DFT results

Task: estimate the r2SCAN meta-GGA result for Nb6FeSn2 (P-62m, #189).
Answer: mean atomic volume 18.2 A^3/atom

Task: estimate the r2SCAN meta-GGA result for Sc2Sb (P4/nmm).
Answer: mean atomic volume 23.2 A^3/atom
Experiment gives Sc2Sb (P4/nmm) a volume of 23.09 Å³/atom (293 K, diffraction).

Q: What does r2SCAN meta-GGA give for Pr5Si2O8(SeO3)3F (P-1, #2)?
A: The mean atomic volume is 14.1 A^3/atom.

Q: What does r2SCAN+rVV10 give for C15H15N3O2S (P-1, #2)?
A: The mean atomic volume is 9.5 A^3/atom.